crystal, space group, system, method, volume [Å³/atom], observed
Zr2GeSiO8, "I-4, No. 82", ε_biax = -2% in the (100) plane, rigid-ion Morse (force field), 10.0, -
SiC, "Pmma, No. 51", -, r²SCAN, 10.6, "SiC (24-layer polytype, R3m): volume = 10.37 Å³/atom (diffraction)"
ordered Ta0.5Nb0.5P, "Pmc2_1, No. 26", -, PET-OMat-S (machine-learned potential), 18.5, -
CdHgZn2S4, P3m1, at 8 GPa, Stillinger-Weber (force field), 20.4, -
CoPtAgAl, "F-43m, No. 216", -, AM05, 13.8, -
Mo2SSe2Te, "P3m1, No. 156", ε_biax = +1.5% in the (0001) plane, PET-MAD-S 1.6+D3(BJ) (machine-learned potential), 21.5, -
ilmenite-type ZnGeO3, -, -, PET-OMAD-S (machine-learned potential), 9.9, -
WMoS2Se2, "Pm, No. 6", -, PET-OMat-S+D3(BJ) (machine-learned potential), 18.6, -